First-principles data

According to DFT-LDA, NiZnSn$_{2}$ (space group #164) (ε$_{biax}$ = -3% in the (0001) plane) (remark: doubtful) has an energy difference ΔE with respect to the unstrained lattice of 22.68 meV/atom.
According to SevenNet-0 (machine-learned potential), LiLaCdAs$_{2}$ (space group #47) (5 GPa) (remark: doubtful: it relaxed to a cell whose proportions differ from the given one's by over 8%) has a volume per atom of 20.9 Å^3/atom.
According to DFT-LDA, RbOH (space group #11) (ε$_{biax}$ = -0.75% in the (010) plane) has a m$_{e}$* of 0.39 m_e.
According to SCAN, cubic PbTiO$_{3}$ (space group #221) (starting from the Pm-3m structure) has a volume per atom of 12.1 Å^3/atom. When PbTiO3 (P4mm) is measured, the volume is 12.68 Å³/atom (298 K, diffraction).